DFT results

compound  space group  system  theory  remark  volume [Å³/atom]  experiment
Ba2Rh2Zn  R-3m  -  SevenNet-0 (machine-learned potential)  doubtful: it relaxed to a cell whose proportions differ from the given one's by over 8%  36.3  -
V6PdSi  Pm-3  -  LDA  -  12.6  -
Cr4Ru  I4/m  -2% biaxial strain in the (001) plane  HSE06  -  11.3  -
SiBr4  I-42m  at 2 GPa  PET-OMAD-S+D3(BJ) (machine-learned potential)  -  26.6  SiBr4 (P21/c) at ambient pressure: volume 33.91 Å³/atom (147 K, diffraction)
Y3Au2Zn  P4/mmm  -  PET-MAD-S 1.6 (machine-learned potential)  -  23.0  -
MgHg4S4Se  R3m  biaxial ε_∥ = +1.6%, (0001) plane  HISS  -  26.0  -
Cd5HgS6  P1  -  HSE06+D3(BJ)  -  20.7  -
Mg2Cd2STe3  Pmm2  -  HSE06  -  31.6  -